Computed values

With r2SCAN+rVV10, we obtain for Bi3In in Pm-3m a density of 10.27 g/cm^3, a decomposition energy ΔEd (compound minus competing phases) of 156 meV atom⁻¹, a cohesive energy Ec of 2.44 eV per atom and a density of states at the Fermi level of 0.39 per eV per atom.

Calculations on Cd2GeTe4 in I-4 with HSE yield a calculated direct band gap of 1.29 eV.

Calculations on KP3 in R3 with r²SCAN yield a calculated band gap Eg of 1.9 eV.

Calculations on AuBe4Cu9Si4B2S20 in P1 with r²SCAN yield a density of 4.03 g/cm^3, a decomposition energy ΔEd (compound minus competing phases) of 39 meV atom⁻¹ and a cohesive energy Ec of 4.23 eV per atom.

With r2SCAN+rVV10, we obtain for SnAs2 in Pbam (temperature: 300) an average lattice thermal conductivity κL at 300 K without isotope scattering (Boltzmann transport equation, r2SCAN) of 6.83 W/m·K, a four-phonon scattering rate of heat-carrying phonons normalized to their total rate at 300 K (Boltzmann equation, r2SCAN functional) of 9.2 % and a r2SCAN BTE mean free path Λ50 at 50% thermal conductivity accumulation at 300 K of 49.8 nm.

With r²SCAN, we obtain for MnFeCoNiB4 in Pmm2 a density of 7.08 g/cm^3, a decomposition energy ΔEd (compound minus competing phases) of 50 meV atom⁻¹, a cohesive energy Ec of 5.54 eV per atom and a density of states at the Fermi level of 0.36 per eV per atom.

Calculations on CuLiO2 in I41/amd with r2SCAN+U yield a calculated band gap Eg of 1.0 eV.

Calculations on ZnMgO2 in Cmmm with HSE yield a calculated direct band gap of 3.78 eV. In the lab, ZnMgO2 (alloy, P63mc) shows a band gap of 4.5 eV (film).